Simulation summary

Q: What does HISS+SOC give for Li2MgSiSe4 (I-42m, tetragonal)?
A: The volume is 23.2 Å³/atom.

Task: estimate the r²SCAN result for Ga2AgLiTe4 (I-4, tetragonal).
Answer: lowest optical phonon at the zone centre (negative if imaginary) 39.05 cm⁻¹, mean electronic relative permittivity 8.027 and long-wavelength refractive index (mean over directions) 2.833

Q: What does PBEsol give for Cs2SeI4 (I4/mmm, tetragonal) (-1.2% biaxial strain in the (001) plane)?
A: The energy relative to the unstrained cell is 0.594 meV/atom and the mean in-plane stress, positive in tension is -0.167 GPa.

Q: What does PBEsol give for InCoIrHf (Imm2, orthorhombic)?
A: The volume is 15.9 Å³/atom.

Q: What does HSE06 give for Ca3GeO5 (P-43m, cubic)?
A: The density is 3.499 g/cm³, the mean distance to the nearest neighbour is 2.041 Å, the lattice constant a is 5.059 Å and the mean distance from the Ca site to its 6 nearest neighbours is 2.429 Å.
As measured, Ca3GeO5 (triclinic, P-1) has a density of 3.55 g/cm³.

Task: estimate the HISS result for rhombohedral TiBaO3 (R3m, rhombohedral).
Answer: calculated band gap 4.77 eV
As measured, TiBaO3 (P4mm) has a band gap of 3.1 eV (bulk).

Task: estimate the PBEsol result for ordered Mg0.5Cd0.5SiP2 (I-4, tetragonal) (+2.4% biaxial strain in the (001) plane).
Answer: calculated band gap 1.12 eV

Q: What does LDA give for AlMo2Ti3 (P4/mmm, tetragonal)?
A: The formation energy is -0.26 eV/atom.

Task: estimate the PBEsol result for CoF3 (R-3c).
Answer: magnetic moment 0.51 μB/atom

Task: estimate the HSE06 result for Ru2NiAl3 (Cmmm) (on the lattice of Ru2PtAl3).
Answer: density of states within about 0.2 eV of the Fermi level 0.178 states/eV per atom

Q: What does PET-MAD-S 1.6 (machine-learned potential) give for GaIn5As6 (P-4m2, tetragonal)?
A: The volume is 27.5 Å³/atom.

Task: estimate the HSE06+BSE result for ordered LaOCl0.5I0.5 (P4mm, tetragonal).
Answer: refractive index at 589 nm with excitons 2.117

Task: estimate the AM05 result for SiO2 (Ama2).
Answer: calculated smallest direct gap 5.847 eV
Experimentally, SiO2 (P42/mnm) has an optical gap of 8.75 eV (single crystal, 290 K, optical absorption threshold).

Task: estimate the r²SCAN result for PbSnAlLiO6 (R3, rhombohedral).
Answer: hole mass (harmonic mean over directions) 2.145 m_e, highest zone-centre vibration of the computed cell 664.5 cm⁻¹ and energy of mixing from LiAlPb2O6 and LiAlSn2O6 in the R3 structure -2.765 meV/atom

Q: What does PBEsol give for MgCs2H4 (I4/mmm, tetragonal)?
A: The lowest optical phonon at the zone centre (negative if imaginary) is 62.57 cm⁻¹.

Q: What does r²SCAN give for Al3NbTi2 (Cmmm, orthorhombic)?
A: The density of states within about 0.2 eV of the Fermi level is 0.613 states/eV per atom, the Drude plasma energy (mean over directions) is 4.851 eV and the resistivity times mean free path, ρλ (mean over directions) is 10.86 10⁻¹⁶ Ω m².